GFN1-xTB (tight binding) run on monoclinic ordered Si₀.₅Ge₀.₅ in Pm, no. 6 (remark: doubtful: the gap is so narrow that the bands may be crossed or inverted) finished: calculated band gap = 0.12 eV [measured: Si0.5Ge0.5 (alloy, amorphous): optical gap 1.45 eV (film, hydrogenated a-Si,Ge:H, about 50 at.% Ge, glow discharge, Tauc plot)]
PBE+D3(BJ) run on HgTe in F-43m finished: atomic volume = 36.1 Å3/atom [measured: volume 33.50 Å³/atom (diffraction)]
PBE run on trigonal Co₂NCl in P3m1, no. 156 (remark: doubtful) finished: near-Fermi-level density of states (DOS, window half-width ≈ 0.2 eV) = 0.932 states/eV per atom, average band velocity magnitude at EF = 1.523 10⁵ m/s, spin polarization around the Fermi energy = -36.47 %, largest on-site spin moment = 1.592 μB
r²SCAN+D4 run on BiSbSe2Te, sheet finished: conduction band minimum below the vacuum level = 4.60 eV
PBEsol run on antifluorite Li₂Te finished: static relative permittivity = 8.3
PBE run on Cs3BiSbBr9 in P3m1, +1.2% uniaxial strain along [1-100] finished: hole effective mass mh* harmonically averaged over directions = 1.424 mₑ, total energy per atom referenced to zero strain = 0.155 meV atom⁻¹, uniaxial stress (tension positive) = 0.123 GPa
PBE run on monoclinic Na₂AgBi₃S₆ in C2/m, no. 12, -0.5% biaxial strain in the (001) plane finished: largest Na–ligand distance in the first coordination shell = 2.974 Å, ε⊥ (normal to the (001) plane) = 0.562 %
PBEsol run on GaBP2 in P3m1 finished: atomic volume = 15.6 Å3/atom
LDA run on trigonal NbMoSe₃S in P3m1, no. 156, +3% biaxial strain in the (0001) plane, other dimensions held finished: N(EF) = 0.539 states/eV per atom
PBEsol run on monoclinic CoNiAu₂Sn₄ in P2/m, no. 10 finished: near-Fermi-level density of states (DOS, window half-width ≈ 0.2 eV) = 0.482 states/eV per atom
LDA run on tetragonal InSb₂AlN₄ in P4̄m2, no. 115 finished: enthalpy of formation = 0.09 eV/atom
LAK run on Ag3Ni3In2Sb2 in Pmm2 finished: near-Fermi-level density of states (DOS, window half-width ≈ 0.2 eV) = 0.356 states/eV per atom
r²SCAN+rVV10 run on tetragonal perovskite PbTiO₃ finished: calculated band gap = 2.04 eV
PBE+U run on trigonal Li₂Fe₂B₂O₇ in P3̄1c, no. 163 finished: calculated gap between occupied and unoccupied bands at the sampled k-points (may overestimate the band gap, reported as 0 below 0.1 eV) = 2.99 eV
PET-MAD-S 1.6 (machine-learned potential) run on rhombohedral HfWCSi in R3m, no. 160 finished: atomic volume = 14.0 Å3/atom
PBE run on cubic Sn₇C in P4̄3m, no. 215, -3% biaxial strain in the (001) plane (remark: without LO-TO splitting) finished: highest optical phonon frequency at Γ = 426 cm^-1
r²SCAN+rVV10 run on rhombohedral WSTe in R3m, no. 160 finished: calculated band gap = 0.75 eV
PBE+U run on orthorhombic InFeO₃ in Cmcm, no. 63 finished: enthalpy of formation = -1.84 eV/atom
MACE-MPA-0 (machine-learned potential) run on InAl2P3 in Pmm2, +1% uniaxial strain along [010] finished: atomic volume = 22.6 Å3/atom
PBE+D3(BJ) run on Al2PSb in R3m finished: hole effective mass mh* harmonically averaged over directions = 0.231 mₑ
PBE run on GaAlN2 in Cm finished: cell parameter a = 10.50 Å, lattice constant b = 3.168 Å, lattice parameter c = 5.479 Å, mass per unit volume = 4.617 g/cc, mean NN distance = 1.920 Å, conventional unit-cell parameter β = 100.1 degrees
r2SCAN run on orthorhombic Pb₂SnTiO₆ in Pmm2, no. 25 finished: electron effective mass m* = 0.60 mₑ
PBEsol run on B1 ScN finished: cell parameter a = 4.465 Å, mass per unit volume = 4.400 g/cc, mean NN distance = 2.232 Å [measured: a = 4.5 Å (rock salt), density 4.2 g/cm³]
MACE-MPA-0 (machine-learned potential) run on orthorhombic CdB₄Ge in Pmmm, no. 47 (remark: doubtful: it relaxed to a cell whose proportions differ from the given one's by over 8%) finished: atomic volume = 11.5 Å3/atom
PBEsol run on spinel Ni₃S₄, -2.4% biaxial strain in the (001) plane finished: mass per unit volume = 5.137 g/cc, mean NN distance = 2.160 Å, shortest center-to-vertex distance in the Ni coordination polyhedron = 2.134 Å, largest Ni–ligand distance in the first coordination shell = 2.259 Å, ε⊥ (normal to the (001) plane) = 2.447 % [measured: unstrained Ni3S4 (polydymite, Fd-3m): density 4.828 g/cm³ (calculated from cell constant and ideal composition, X-ray cell)]
MACE-MPA-0 (machine-learned potential) run on tetragonal Ce₂TiAlO₆ in P4/mmm, no. 123 finished: atomic volume = 11.5 Å3/atom
WC run on monoclinic ordered Sc₀.₆Ga₀.₄N in C2/m, no. 12 finished: electron effective mass m* = 0.47 mₑ
rSCAN run on monoclinic CuWSe₄ in P2/m, no. 10 finished: near-Fermi-level density of states (DOS, window half-width ≈ 0.2 eV) = 0.440 states/eV per atom
CHGNet 0.3.0+D3(BJ) (machine-learned potential) run on rhombohedral ordered InSe₀.₇₅S₀.₂₅ in R3m, no. 160, at 1 GPa finished: atomic volume = 27.3 Å3/atom
B3LYP run on rhombohedral ScAlO₃ in R3c, no. 161, at 2 GPa finished: calculated min. direct gap = 7.047 eV
HSE06 run on NiO₂, free-standing 2D crystal, +1.5% biaxial strain in its plane (remark: doubtful: the step to a band edge, which was taken from another method's bands, may not hold here) finished: valence band maximum below the vacuum level = 9.65 eV
PET-OMAD-S (machine-learned potential) run on WMoS4, sheet, -1.5% biaxial strain in its plane finished: total energy per atom referenced to zero strain = 6.841 meV atom⁻¹, mean in-plane 2D stress (positive = tensile) = -2.644 N/m